HSE06 hybrid DFT gives AgAu2AsS4 (Pmn21) a computed electronic band gap of 1.73 eV. r2SCAN meta-GGA predicts that AlIn3NSb3 (#156) (at the lattice parameters of In3AlNAs3) has an average nearest-neighbor distance of 2.395 Å and an average Sb-site bond length (4 nearest neighbors) of 2.577 Å. DFT (PBEsol) predicts that Bi2PbO6 (#162) has a K0 of 84 GPa. r2SCAN meta-GGA predicts that GaAlB4 (#71) has an a-axis lattice constant of 3.027 Å, a b-axis lattice constant of 5.243 Å, a cell parameter along the c axis of 6.743 Å, a mass density of 4.343 g/cm3 and an average nearest-neighbor distance of 1.968 Å. HSE03 gives Hg5Se4Te (#156) (uniaxial strain ∥ [0001]: -1.5%, transverse dimensions constant) a computed electronic band gap of 0.00 eV. MS-B86bl predicts that VTa7 (#47) has a computed electronic band gap of 0.00 eV. CHGNet 0.3.0+D3(BJ) (machine-learned potential) gives calcium dichloride (#62) (remark: doubtful: it relaxed to a cell whose proportions differ from the given one's by over 8%) a G_VRH of 4.31 GPa, a Young's modulus (Voigt–Reuss–Hill average) of 12.06 GPa, a ν_VRH of 0.399, a longitudinal wave velocity of the polycrystalline aggregate of 3.425 km/s, an aggregate shear-wave velocity VS of 1.404 km/s and a Debye temperature from elastic wave velocities of 155.7 K. SOGGA11 predicts that Pd3In2Sn3 (R-3m) has an E_form of -0.26 eV/atom. MACE-MPA-0 (machine-learned potential) gives Cu3Co2Ti3 (#189) a K0 of 128 GPa. MACE-MPA-0 (machine-learned potential) predicts that WCrN2 (#25) (-1.6% biaxial strain parallel to (001)) has a V/N of 8.9 Å³/atom. r2SCAN meta-GGA predicts that HgZn3Pt4Zr8 (#71) (-1.5% biaxial strain parallel to (001)) has a computed electronic band gap of 0.00 eV. MACE-MPA-0 (machine-learned potential) gives Al2SnC (#166) an elastic stiffness c44 of 5.54 GPa and a ν_VRH of 0.341. rVV10 predicts that C28H14Cl2N4 (#2) (+1.5% biaxial strain parallel to (001)) has a V/N of 10.8 Å³/atom. Measurements on unstrained C28H14Cl2N4 (P-1) find a volume of 11.19 Å³/atom (274 K, diffraction). r2SCAN meta-GGA gives In4AlAsSb4 (R3m) an E_form of -0.24 eV/atom. SevenNet-0 (machine-learned potential) gives In3NAsSb (Cm) (Cm order with 67% unlike pairs) an aggregate shear-wave velocity VS of 1.253 km/s and a Debye temperature from elastic wave velocities of 141.8 K. DFT (PBEsol) gives TiNb2C2 (P4/mbm) a V/N of 11.3 Å³/atom. r²SCAN+D3(BJ) predicts that C5H3I2N (#42) (under uniaxial strain of +0.75% in the [100] direction) has a V/N of 16.2 Å³/atom. In the lab, unstrained C5H3I2N (Fmm2) shows a volume of 16.30 Å³/atom (148 K, diffraction). revTPSS gives K3SbBr6 (#225) an E_form of -1.35 eV/atom. SCAN+rVV10 gives TiHf4BN4 (#87) a D(E) averaged from about 0.2 eV below to about 0.2 eV above EF of 0.263 states/eV per atom. OFR2 predicts that NiPtCo5Fe7 (#99) has a D(E) averaged from about 0.4 eV below to about 0.4 eV above EF of 0.813 states/eV per atom, a spin polarization ratio near the Fermi energy of -64.86 % and a highest spin magnetic moment among all atomic sites of 2.960 μB. HSE06 hybrid DFT gives IrNiZr4Ge2Si2 (#8) a D(E) averaged from about 0.2 eV below to about 0.2 eV above EF of 0.373 states/eV per atom. r²SCAN-L predicts that Fe2Ga2O5 (P-3m1) (spins ferromagnetic) has a D(E) averaged from about 0.4 eV below to about 0.4 eV above EF of 0.333 states/eV per atom, a spin polarization ratio near the Fermi energy of -89.15 % and a highest spin magnetic moment among all atomic sites of 3.659 μB. r²SCAN+D3(BJ) gives ZrHf3Se3Te5 (#156) (under an applied pressure of 2 GPa) a V/N of 27.0 Å³/atom. rVV10 predicts that HfZr2VTe8 (P2/m) has a D(E) averaged from about 0.4 eV below to about 0.4 eV above EF of 0.477 states/eV per atom, a spin polarization ratio near the Fermi energy of 42.34 %, a G_VRH of 17.69 GPa, a Young's modulus (Voigt–Reuss–Hill average) of 44.73 GPa, a highest spin magnetic moment among all atomic sites of 1.667 μB and a ν_VRH of 0.264.